MnPd5P (manganese palladium phosphide) in P4/mmm / HSE06 / volume: 15.0 Å³ per atom
Ti3Mo2 intermetallic in R-3m, -1% biaxial strain in the (0001) plane / HISS / volume: 15.9 Å³ per atom
molybdenum phosphide (MoP) in P-6m2, +2.4% uniaxial strain along [1-100] / rVV10 / volume: 15.1 Å³ per atom [measured: unstrained MoP (P-6m2): volume = 14.35 Å³/atom (diffraction)]
PbCdSn2S4 (lead cadmium tin sulfide) in P2/m / LDA / volume: 22.6 Å³ per atom
L10 CrPt in P4/mmm / MS-PBEl / volume: 13.8 Å³ per atom
ordered MoAs0.5P0.5 in Imm2 / SevenNet-0 (machine-learned potential) / volume: 15.9 Å³ per atom
Y2LuRu2In in I4/mmm / PET-MAD-S 1.6 (machine-learned potential) / volume: 21.2 Å³ per atom
Pt2CuAu intermetallic in I4/mmm / r2SCAN+SOC / volume: 15.0 Å³ per atom
Zn2Hg2SeTe3 in P3m1, -0.8% biaxial strain in the (10-10) plane / r2SCAN / volume: 30.3 Å³ per atom
cuprous chromite (CuCrO2) in Cmcm, +1.5% uniaxial strain along [100] / PBEsol / volume: 10.6 Å³ per atom [measured: unstrained CuCrO2 (R-3m): volume = 10.91 Å³/atom (diffraction)]
L12 Fe3Pt in Pm-3m, +3% biaxial strain in the (111) plane / HSE06 / volume: 13.6 Å³ per atom [measured: unstrained Fe3Pt (Pm-3m): volume = 14.49 Å³/atom (diffraction)]
Pt2InF8 (platinum indium fluoride) in C2/m / r2SCAN+SOC / volume: 15.3 Å³ per atom
La2NiCuGe2 in P-6m2 / HISS+SOC / volume: 21.7 Å³ per atom
LuCoIrGe2 (lutetium cobalt iridium germanide) in I-4m2 / rMS-RPBEl / volume: 16.1 Å³ per atom
Sc3ZnAl2 intermetallic in P4/mmm, +3% biaxial strain in the (110) plane / SCAN+rVV10 / volume: 19.7 Å³ per atom
ordered Sn0.4Ge0.2Si0.4 in R-3m / MS2 / volume: 25.9 Å³ per atom
ScNb2Mn3 intermetallic in P4/mmm, at 2 GPa / MACE-MPA-0 (machine-learned potential) / volume: 14.8 Å³ per atom
B8P3As4Sb in Pm / PET-OMAD-S (machine-learned potential) / volume: 13.3 Å³ per atom
LaNiSb2 (lanthanum nickel antimonide) in P4/nmm, +1% biaxial strain in the (110) plane / SevenNet-0 (machine-learned potential) / volume: 24.8 Å³ per atom
CrNi5 intermetallic in Cmmm / r2SCAN (remark: doubtful) / volume: 10.8 Å³ per atom
CaIn2TiO6 (calcium indium titanium oxide) in R3, at 6 GPa / MACE-MPA-0+D3(BJ) (machine-learned potential) / volume: 12.2 Å³ per atom
ε-Au3In, at 6 GPa / PBEsol / volume: 17.2 Å³ per atom [measured: Au3In (Pmmn) at ambient pressure: volume = 17.98 Å³/atom (diffraction)]
TaNb2Co2Mo intermetallic in Cmmm / MACE-MPA-0 (machine-learned potential) / volume: 15.2 Å³ per atom
Ca2Co3Au intermetallic in R-3m, -1% biaxial strain in the (10-10) plane / r2SCAN / volume: 16.9 Å³ per atom
cobalt monoboride (CoB) in Pnma, -3% biaxial strain in the (010) plane / MACE-MPA-0 (machine-learned potential) / volume: 7.5 Å³ per atom [measured: unstrained CoB (Pnma): volume = 7.86 Å³/atom (diffraction)]
CaTaIr2Al intermetallic in I-4m2 / SOGGA11 / volume: 19.9 Å³ per atom
FeRu3Ga12 intermetallic in Amm2 / HSE06 / volume: 17.0 Å³ per atom
ordered Ti0.5Hf0.5 in Pmma / PBEsol / volume: 19.2 Å³ per atom
Sn2PbSi in P-6m2, -3% uniaxial strain along [0001] / HSE06 / volume: 31.7 Å³ per atom
V5Ir intermetallic in Cmmm / HSE06 / volume: 13.0 Å³ per atom
Y6AlGaN2 in Fm-3m / vdW-DF3-opt2 / volume: 21.1 Å³ per atom
Zn3InAl intermetallic in P6_3mc / PBEsol / volume: 17.1 Å³ per atom